{"compound": "HfZrSi2O8", "space_group": "I-4m2", "system": "biaxially strained by +3% in the (001) plane", "method": "DFT-PBEsol", "remark": "doubtful", "E_strained − E_unstrained [meV per atom]": 21.09}
{"compound": "Ti (titanium)", "space_group": "Fm-3m", "method": "DFT-PBEsol", "atomic volume [Å3/atom]": 16.6, "experiment": "Ti (P63/mmc): volume = 17.66 Å³/atom (diffraction)"}